Pd5S2 [C2/c], (001) surface, 13.4 Å film by hybrid DFT (HSE06) => theoretical band gap 0.00 eV
vacancy-ordered double perovskite K2TiCl6 [Fm-3m], (111) surface, 16.9 Å film by DFT (PBEsol) => electron affinity 4.60 eV
orthorhombic ordered GaP₀.₄Sb₀.₆ [Imm2], (100) face, 6.2 Å thick layer by r2SCAN-L => ionization energy 5.04 eV
Mg2CuGaSe4 [I-42m], S substituting for Se, 1 in 20 by hybrid DFT (HSE06) => theoretical widest gap near the Fermi level 2.255 eV, theoretical gap between filled and empty levels 2.255 eV
YGeS [P4/nmm], (100) surface, 11.2 Å film by HISS+SOC => work function 4.33 eV
tetragonal Co₃Ga₂ [P4/mmm], (110) face, 4.0 Å thick layer by hybrid DFT (HSE06) (remark: doubtful: the cells may be in different spin or electronic states, so their differences needn't come from the stated change) => work function 4.34 eV
tetragonal MgAl₂Se₄ [P4̄2m] by DFT (r2SCAN) => lattice constant a 5.464 Å, lattice constant c 5.933 Å
tetragonal ScZr₂Al [P4/mmm] by SevenNet-0 (machine-learned potential) (remark: doubtful: it relaxed to a cell whose proportions differ from the given one's by over 8%) => shear modulus (Hill average) 15.84 GPa, Young's modulus (Hill average) 44.91 GPa, elastic constant C11 111.8 GPa, elastic constant C12 85.08 GPa, elastic constant C13 80.90 GPa, elastic constant C33 103.5 GPa
ScRu2P2 [I4/mmm] by DFT (r2SCAN) => volume 14.7 Å³ per atom
Mg5HfAg4 [P4/mmm], (110) surface, 4.5 Å film by DFT (r2SCAN) => work function 3.70 eV
tetragonal Al₂GeTe [I4̄2d] by MS-PBEl => hole mass (harmonic mean over directions) 0.237 m_e
orthorhombic Ag₂AuCu₅ [Cmmm] by GAM => density of states within about 0.4 eV of the Fermi level 0.282 states/eV per atom, energy of mixing from Au3Cu5 and Ag3Cu5 in the Cmmm structure 0.513 meV/atom
monoclinic SrAuSbTe₃ [P2₁/m], (010) face, 6.6 Å thick layer by DFT (r2SCAN) => electron affinity 3.73 eV
hexagonal Zr₆RuIn₂ [P6̄2m] by WC => density of states within about 0.4 eV of the Fermi level 1.141 states/eV per atom
orthorhombic Mn₂HfWO₈ [Cmmm] by DFT (PBEsol) (remark: not the ground state) => largest spin moment on one atom 3.300 μB
monoclinic La₈P₄S₃ [C2/m] by hybrid DFT (HSE06) => theoretical band gap 0.00 eV
rhombohedral RhTeBr [R3m] by hybrid DFT (HSE06) => hole mass (harmonic mean over directions) 1.093 m_e
cubic ordered Cu₃Ta₀.₅Nb₀.₅Se₄ [F4̄3m], As-on-Se substitution (next to 3 Cu and 1 Nb), 12.5% As doping by DFT (r2SCAN) => theoretical widest gap near the Fermi level 1.493 eV, theoretical gap between filled and empty levels 0.000 eV
trigonal TiVS₂ [P3̄1m] by vdW-DF2 => volume 15.5 Å³ per atom
monoclinic Ta₅Mo₂ [C2/m], (001) face, 14.3 Å thick layer by PET-OMat-S (machine-learned potential) => surface energy 2.83 J/m²
orthorhombic LiAlSe₂ [Pna2₁], (010) face, 4.1 Å thick layer by DFT (PBEsol) => theoretical smallest direct gap 3.277 eV; vs lab value: bulk LiAlSe2 (Pna21): band gap = 3.6 eV (powder, optical band gap)
Pt3Cu [C2/m], neutral N interstitial, 36-atom cell, Pt-rich by DFT (PBEsol) => formation energy 2.46 eV
tetragonal Y₈InSn₅ [I4̄], neutral Y self-interstitial, 28-atom host supercell, chemical potentials taken from the elemental phases by DFT (r2SCAN) => formation energy 2.61 eV
Ru [R-3m], (11-20) surface, 5.4 Å film by EAM (force field) => surface energy 3.04 J/m²
orthorhombic ordered Sc₀.₅Al₀.₅N [Pmc2₁], neutral Al vacancy defect, cell size N_atoms = 32 by DFT (PBEsol) => mean outward shift of the defect site's first shell of neighbours 0.411 Å, largest shift of a host atom 0.767 Å
tetragonal Li₂BaGeO₄ [I4̄2m], (100) face, 5.4 Å thick layer by r2SCAN+D3(BJ)-ATM => electron affinity 2.27 eV
Y4SbAsSe2 [P2/m], Sn substituting for Sb, 1 in 4 by r2SCAN+SOC => density of states within about 0.4 eV of the Fermi level 0.330 states/eV per atom
Ta4Nb4CN3 [P3m1], neutral C interstitial, 48-atom cell by DFT (r2SCAN) => density of states within about 0.4 eV of the Fermi level 0.418 states/eV per atom
monoclinic ordered ScSi₁.₅Ge₁.₅ [C2/m] by PET-OMat-S (machine-learned potential) => volume 17.8 Å³ per atom
monoclinic Ta₃W₂Mo₃P₈ [Pm], neutral W-on-Ta antisite (site 2 of 3), 32-atom host supercell, chemical potentials taken from the elemental phases by WC (remark: doubtful: it includes the strain energy of another functional's geometry) => formation energy 1.08 eV
orthorhombic ordered In₀.₅Ga₀.₅P₀.₅Sb₀.₅ [Pmm2] by sX-LDA => theoretical band gap 0.17 eV
SrInSn4 [Immm], (010) surface, 14.0 Å film by DFT (r2SCAN) (remark: doubtful: it includes the strain energy of another functional's geometry) => surface energy 0.61 J/m²